Computed values

At the HSE06 level, MoWO5 in I4mm, no. 107 shows an average DOS within approximately ±0.2 eV of the Fermi level of 0.321 states/eV per atom, a G_VRH of 55.16 GPa, a Young's modulus (Voigt–Reuss–Hill average) of 148.9 GPa, a single-crystal elastic constant C11 of 334.8 GPa, a single-crystal elastic constant C12 of 195.4 GPa and a single-crystal elastic constant C13 of 113.5 GPa.
As measured, Ge3N4 (Fd-3m) at ambient pressure has a highest zone-centre phonon of 856 cm⁻¹ (powder, Raman spectroscopy). According to r²SCAN, gamma-Ge3N4 (at 10 GPa) (remark: without LO-TO splitting) has a maximum zone-center phonon frequency (no LO-TO splitting) of 904 cm-1.
According to B3PW91, Li2ZnSi in F-43m, no. 216 has a computed minimum vertical band gap of 2.161 eV.
At the PET-OMat-S (machine-learned potential) level, wolframite-type InVO4 in P2/c (+1.5% biaxial strain in the (100) plane) shows a strain energy Es of 3.673 meV atom⁻¹ and a mean biaxial stress (tension positive) of 3.384 GPa.